DFT results

[HSE06+D3] TiS2 (P63mc), sheet, 5 layers: theoretical electronic band gap = 0.49 eV [observed: TiS2 (P-3m1): band gap = 1.0 eV (film, 1 layer, ARPES)]
[OFR2] K₃In₂Br₅ (I4/mmm): theoretical electronic band gap = 2.02 eV
[HSE06] BaPt3As (Cmcm): theoretical electronic band gap = 0.00 eV
[HISS+SOC] Na₂TlPO₄ (I4̄2m): theoretical electronic band gap = 5.01 eV